Computed values

trigonal MgZnPI (No. 156) (pressurized to 8 GPa) was studied in PBE+D3, where its mean electron effective mass equals 0.22 m_e.
A sheet of HfSiTe (+2% biaxial strain in its plane) was studied in r²SCAN, where its mean in-plane stress, positive in tension equals 4.021 N/m.
Within PET-OMat-S (machine-learned potential), rhombohedral Ag4Te3 (No. 166) is found to have a volume of 25.0 Å³/atom.
As measured, CoS2 (Pa-3) at ambient pressure has an ordered moment of 0.85 μB (for Co, neutron diffraction). CoS2 (Pa-3) (at 1.5 GPa) was studied in HSE06, where its largest spin moment on one atom equals 1.097 μB.